Computed values

MgCdNi4O8 [F-43m, no. 216]
functional: LDA
net magnetic moment: 0.24 μB per atom

Na5Mn4FeO10 [R-3m]
functional: r2SCAN
net magnetic moment: 1.05 μB per atom

MnFePtNi [Pmmm, no. 47], -1.5% [100] uniaxial strain
functional: PBE
net magnetic moment: 1.82 μB per atom

cubic perovskite KMnF3 [Pm-3m]
functional: PBE
remark: not the ground state
net magnetic moment: 1.00 μB per atom

MnNbAs2 [P-3m1, no. 164], -1% biaxial strain parallel to (0001)
functional: PW91
net magnetic moment: 0.52 μB per atom

FePdPt2 [P4/mmm, no. 123]
functional: PBEsol
remark: not the ground state
net magnetic moment: 1.08 μB per atom

MnFeNi6 [P4/mmm, no. 123]
functional: r2SCAN
net magnetic moment: 1.37 μB per atom

FeCoNi2B2 [Fmm2, no. 42], +2.4% [010] uniaxial strain
functional: PBE
net magnetic moment: 0.51 μB per atom

RuRhCo2 [Cmmm, no. 65]
functional: r2SCAN+rVV10
net magnetic moment: 1.55 μB per atom

NbMnN [I41md], -1% biaxial strain in the (001) plane
functional: PBEsol
net magnetic moment: 0.00 μB per atom

FeCoGa2 [P4/mmm, no. 123], -2.4% [110] uniaxial strain
functional: PBE
net magnetic moment: 0.10 μB per atom

Ru4GeSi [P-6m2, no. 187]
functional: r2SCAN
net magnetic moment: 0.39 μB per atom

Co3Ni4Cu3 [P3m1], +2% biaxial strain in the (0001) plane
functional: AM05
net magnetic moment: 0.70 μB per atom

H4MnO2Br2 [C2/m, no. 12], +1% [010] uniaxial strain
functional: r2SCAN+rVV10
remark: not the ground state
net magnetic moment: 0.56 μB per atom

MoFeNi2P2 [Amm2, no. 38], -2% biaxial strain parallel to (001)
functional: PBEsol
net magnetic moment: 0.27 μB per atom

SrTi2ZrO6 [R32, no. 155]
functional: PBE
net magnetic moment: 0.18 μB per atom

NiO [Fm-3m], +2.4% biaxial strain in the (001) plane, other dimensions held
functional: WC
remark: not the ground state; doubtful
net magnetic moment: 0.89 μB per atom

CaZrMn4Si4 [C2/m]
functional: PBE
net magnetic moment: 0.69 μB per atom

MgNi5O8 [F-43m, no. 216]
functional: PBE+U
net magnetic moment: 0.14 μB per atom

Fe2Au3 [I4/mmm]
functional: PBE
net magnetic moment: 1.19 μB per atom

FePt2Ni9 [P4/mmm, no. 123]
functional: LDA
net magnetic moment: 0.73 μB per atom

NiFe [P4/nmm, no. 129], -2% biaxial strain parallel to (110)
functional: vdW-DF
net magnetic moment: 1.58 μB per atom
experimental value: unstrained Fe0.5Ni0.5 (alloy, Fm-3m): saturation moment per atom 1.56 μB (single crystal, 300 K, disordered, volume magnetization)

CuMn2BiTe4 [Cm, no. 8], +4.5% biaxial strain in (010), no Poisson relaxation
functional: PBE
net magnetic moment: 1.25 μB per atom

Nd2NiSi3 [P-6m2, no. 187]
functional: PW91
net magnetic moment: 1.10 μB per atom

BiMnO3 [R3m, no. 160]
functional: LDA
net magnetic moment: 0.80 μB per atom
experimental value: BiMnO3 (phase not stated): saturation moment per atom 0.72 μB (polycrystal, bulk)

Mn3Ni3AsP2 [P-62m, no. 189]
functional: PBE
remark: not the ground state
net magnetic moment: 0.86 μB per atom

NaFeO2 [C2/m], +2% biaxial strain in the (001) plane, other dimensions held
functional: PBE+U
net magnetic moment: 0.00 μB per atom
experimental value: unstrained NaFeO2 (R-3m): saturation moment per atom 1.25 μB (in a saturating field, pulsed-field magnetization to 25 T)

FeMnF4 [Cmmm]
functional: revPBE
net magnetic moment: 0.17 μB per atom

Mn11NiO16 [P2, no. 3]
functional: PBE+U
net magnetic moment: 0.11 μB per atom

YCrGe3 [P6_3/mmc, no. 194], ferromagnetic (0001) sheets with alternating magnetization
functional: r2SCAN
net magnetic moment: 0.00 μB per atom

KMnBi [P4/nmm, no. 129]
functional: LAK
net magnetic moment: 0.00 μB per atom

Tl2OsBr6 [Fm-3m, no. 225], with the lattice vectors of K2OsBr6
functional: LDA
net magnetic moment: 0.22 μB per atom